DFT results

trigonal Te (P3121) / GGA-PBEsol (remark: without LO-TO splitting) / maximum zone-center phonon frequency (no LO-TO splitting) 125 cm^-1 [measured: highest zone-centre phonon 142 cm⁻¹ (Raman)]
Mg2ZnCl6 (C2/m), under biaxial strain of +2% in the (100) plane / PBE+D3(BJ) (remark: without LO-TO splitting) / maximum zone-center phonon frequency (no LO-TO splitting) 324 cm^-1
Fe3Co3Pb2C2 (Pmmm) / SevenNet-0 (machine-learned potential) (remark: without LO-TO splitting) / maximum zone-center phonon frequency (no LO-TO splitting) 469 cm^-1
ScAlN2 (R-3m), in the InAlN2 lattice / GGA-PBEsol (remark: without LO-TO splitting) / maximum zone-center phonon frequency (no LO-TO splitting) 626 cm^-1
rutile FeF2 (P42/mnm) / GGA-PBEsol (remark: without LO-TO splitting) / maximum zone-center phonon frequency (no LO-TO splitting) 482 cm^-1 [measured: highest zone-centre phonon 496 cm⁻¹ (polarized Raman scattering at room temperature)]
Sb2STe2, sheet, +2.25% biaxial strain in its plane / SevenNet-l3i5 (machine-learned potential) (remark: without LO-TO splitting) / maximum zone-center phonon frequency (no LO-TO splitting) 228 cm^-1
palmierite-type Sr3V2O8, under uniaxial strain of +1.2% in the [0001] direction / r²SCAN (remark: without LO-TO splitting) / maximum zone-center phonon frequency (no LO-TO splitting) 890 cm^-1
HfTiZr2O8 (I-42m), +2.25% (001) biaxial strain, out-of-plane dimension fixed / r²SCAN (remark: without LO-TO splitting) / maximum zone-center phonon frequency (no LO-TO splitting) 719 cm^-1
Cd3ZnS3Se (R3m), +2.4% (10-10) biaxial strain, out-of-plane dimension fixed / GGA-PBEsol (remark: without LO-TO splitting) / maximum zone-center phonon frequency (no LO-TO splitting) 268 cm^-1
W2MoSi6 (C222), under biaxial strain of +1% in the (001) plane / GGA-PBEsol (remark: without LO-TO splitting) / maximum zone-center phonon frequency (no LO-TO splitting) 422 cm^-1
TiCoPtAl (P4mm) / SevenNet-l3i5 (machine-learned potential) (remark: without LO-TO splitting) / maximum zone-center phonon frequency (no LO-TO splitting) 372 cm^-1
Ca2AsCl (P3m1), under biaxial strain of +1.5% in the (0001) plane / GGA-PBEsol (remark: without LO-TO splitting) / maximum zone-center phonon frequency (no LO-TO splitting) 246 cm^-1
Pt5NiGe2Si (Pm) / MACE-MPA-0 (machine-learned potential) (remark: without LO-TO splitting) / maximum zone-center phonon frequency (no LO-TO splitting) 373 cm^-1
PbSnSTe (P4/mmm) / revTPSS (remark: without LO-TO splitting) / maximum zone-center phonon frequency (no LO-TO splitting) 105 cm^-1
MgHgSe2 (P3m1), -2.25% uniaxial deformation along [1-100], cell otherwise fixed / GGA-PBEsol (remark: without LO-TO splitting) / maximum zone-center phonon frequency (no LO-TO splitting) 283 cm^-1
NiSi2 (Fm-3m), under uniaxial strain of -1.5% in the [001] direction / r²SCAN (remark: without LO-TO splitting) / maximum zone-center phonon frequency (no LO-TO splitting) 352 cm^-1